DFT results

NaCl-type ILi by SCAN -> enthalpy of formation -1.34 eV atom⁻¹; vs experiment: formation enthalpy = -271 kJ/mol (cubic)
low-temperature argyrodite Ag$_8$Se$_6$Sn by HSE06+D3 (remark: it relaxed far from the starting structure) -> average volume per atom 21.9 Å³/atom; vs experiment: volume = 22.80 Å³/atom (diffraction)
Cs$_2$Hg$_6$S$_7$ (space group P4$_2$nm) by HSE06 -> average volume per atom 28.3 Å³/atom; vs experiment: volume = 27.62 Å³/atom (215 K, diffraction)
zabuyelite (CLi$_2$O$_3$) (space group C2/c) by r2SCAN -> average volume per atom 9.7 Å³/atom; vs experiment: volume = 9.74 Å³/atom (diffraction)
S$_4$TaTl$_3$ (space group I$\bar{4}$3m) by PBE+D3 -> average volume per atom 28.1 Å³/atom; vs experiment: volume = 28.20 Å³/atom (diffraction)
AlO$_3$Sm (space group Pnma) by r²SCAN+D4 -> bulk modulus K 203 GPa; vs experiment: bulk modulus = 198 GPa (orthorhombic perovskite, Brillouin scattering)
Cu$_2$S$_3$Sn (space group Cc) by vdW-DF3-opt2 -> a 6.659 angstrom, b-axis length 11.531 angstrom, unit-cell parameter c 6.689 angstrom, β 109.68 degrees; vs experiment: a = 6.65, b = 11.53, c = 6.66 Å (powder, on the paper's own axes)
hcp Sc (space group P6$_3$/mmc) by r2SCAN -> bulk modulus K 57 GPa; vs experiment: bulk modulus = 56.6 GPa (CRC Handbook value)
AlB2-type NbB2 (space group P6/mmm) by PBE -> enthalpy of formation -0.73 eV atom⁻¹; vs experiment: formation enthalpy = -60 kcal/mol (298 K)
LaOs$_4$Sb$_{12}$ (space group Im$\bar{3}$) by revPBE+D3 -> net magnetization 0.00 μB per atom
matlockite-type BiBrO, cell and ions relaxed in r2SCAN+rVV10 by G0W0 and the Wannier-Mott model, for the lowest exciton, which may be dark or indirect (remark: estimated for the indirect exciton, with the direct one at 3.81 eV, and with the binding by the Wannier–Mott model) -> calculated optical gap E$_{opt}$ 3.44 eV; vs experiment: band gap = 2.8 eV
Fe$_4$P$_{12}$Pr (space group Im$\bar{3}$) by RPBE -> enthalpy of formation -0.53 eV atom⁻¹
filled skutterudite Fe$_4$LaSb$_{12}$ by vdW-DF2 -> a 9.547 angstrom; vs experiment: a = 9.139 Å
Bi4Ge3O12 (space group I-43d), on the r2SCAN structure by r²SCAN0 -> calculated minimum direct band gap 6.05 eV; vs experiment: band gap = 4.1 eV (eulytite, 298 K, approximate)
BiISe (space group Pnma), cell and ions relaxed in r2SCAN+rVV10 by QSGW with the vertex -> calculated minimum direct band gap 2.46 eV; vs experiment: BiISe (Pnma): smallest direct gap = 1.39 eV (film, room-temperature photoluminescence peak)
Ba$_3$Se$_7$Th (space group Imm2) by AM05 -> calculated band gap 0.90 eV
RbClO3 (space group R3m) by HSEsol -> calculated band gap 6.99 eV
chrysoberyl (Al$_2$BeO$_4$), at the r2SCAN geometry by HSE06 with spin-orbit coupling -> calculated band gap 8.33 eV; vs experiment: band gap = 9.0 eV (single crystal, 300 K, estimate from VUV reflection and luminescence excitation spectra)
GdPt (space group Pnma) by HSE06 -> a 7.122 angstrom, b-axis length 4.562 angstrom, unit-cell parameter c 5.600 angstrom; vs experiment: a = 7.088, b = 4.499, c = 5.591 Å (polycrystal, diffraction, on the paper's own axes)
rocksalt INa by PET-OMat (a learned potential that was trained on PBE), at its own relaxed structure and not DFT's -> average volume per atom 34.9 Å³/atom; vs experiment: volume = 33.90 Å³/atom (diffraction)
BiErPd (space group F$\bar{4}$3m) by HSE06+D3 -> elastic constant C$_{33}$ 165 GPa, elastic constant C$_{44}$ 53.8 GPa, elastic constant C$_{66}$ 53.8 GPa
rhombohedral Br$_6$Cs$_4$Pb by PBEsol, harmonic, on the crystal relaxed again in that -> highest zone-centre mode frequency (LO/TO splitting included) 128 cm⁻¹
C15 Ni$_2$Sc by RPBE -> a 6.985 angstrom; vs experiment: a = 6.906 Å (diffraction)
Ni$_2$P (space group P$\bar{6}$2m) by MACE-MPA-0 (a learned potential that was trained on PBE), at its own relaxed structure and not DFT's -> average volume per atom 11.1 Å³/atom; vs experiment: volume = 11.17 Å³/atom (diffraction)